Calculated properties

With DFT (PBEsol), we obtain for ScAlO3 [R3m] (remark: without LO-TO splitting) a top optical phonon of 668 cm⁻¹.
With HSE06 hybrid DFT, we obtain for ordered In0.8Ga0.2As [I-4m2] a calculated band gap of 0.21 eV. In experiments on In0.8Ga0.2As (alloy, zinc blende, F-43m), the band gap is 0.51 eV (film, 300 K, photoluminescence).
With PET-MAD-S 1.6 (machine-learned potential), we obtain for 4H-ZnS [P63mc] (+1.6% biaxial strain in the (0001) plane) a volume of 20.0 Å³ per atom. Measurements on unstrained ZnS (4-layer polytype, P63mc) find a volume of 19.81 Å³/atom (diffraction).
Calculations on IrMn3N [P-4m2] with DFT (PBE) yield a lattice constant a of 3.865 Å, a lattice constant c of 3.858 Å, a density of 10.69 g/cm³, a mean distance to the nearest neighbour of 2.076 Å, a shortest distance from Mn to its first shell of neighbours of 1.929 Å and a longest distance from Mn to its first shell of neighbours of 1.936 Å.
Calculations on GeSb2S4 [R3m] with PBEsol0 yield a calculated band gap of 0.84 eV.
With PBEsol+U, we obtain for ordered Hf0.25Zr0.5Ti0.25Se2 [P-42m] a mean electron mass of 0.19 electron masses.
Calculations on Ba2ZrSnO6 [P4/mmm] (-1.2% biaxial strain in the (001) plane) with DFT (PBEsol) (remark: without LO-TO splitting) yield a top optical phonon of 697 cm⁻¹.
With DFT (PBEsol), we obtain for thiogallate-type cadmium aluminum selenide (+2.4% isotropic strain within the (001) plane) a volume of 25.7 Å³ per atom. Experiment gives unstrained CdAl2Se4 (I-4) a volume of 25.20 Å³/atom (diffraction).
With DFT (PBEsol), we obtain for FeMnCaAs2 [I-4m2] a volume of 16.7 Å³ per atom.
Calculations on delta-molybdenum mononitride [P63mc] ((0001) plane strained biaxially by +2%, remaining dimensions unchanged) with PET-OMat-S (machine-learned potential) yield an energy relative to the unstrained cell of 15.96 meV/atom and a mean in-plane stress, positive in tension of 11.97 GPa.
With PET-OMat-S (machine-learned potential), we obtain for TaVCSi [R3m] (at 5 GPa) a volume of 12.6 Å³ per atom.
Calculations on Pb3Si3P8 [Pm] with DFT (PBE) yield a mean distance from the P site to its first shell of neighbours of 2.373 Å.
With MACE-MPA-0 (machine-learned potential), we obtain for Heusler SnCuRh2 [Fm-3m] (+1.2% isotropic strain within the (001) plane) a volume of 15.2 Å³ per atom. Experiment gives unstrained SnCuRh2 (Fm-3m) a volume of 14.51 Å³/atom (diffraction).
With DFT (PBEsol), we obtain for ordered ZnS0.8Te0.2 [R-3m] a density of 5.648 g/cm³, a mean distance to the nearest neighbour of 2.519 Å, a lattice constant a of 3.607 Å, a lattice constant c of 45.62 Å and a mean distance from the Zn site to its 6 nearest neighbours of 2.585 Å.
With DFT (PBEsol), we obtain for Sr2ZrTiO6 [P4/mbm] (remark: doubtful) a hole mass (harmonic mean over directions) of 1.010 m_e.
Calculations on SnCuAg2 [P3m1] with BLYP (remark: doubtful: it includes the strain energy of another functional's geometry) yield an energy of formation of 0.24 eV per atom.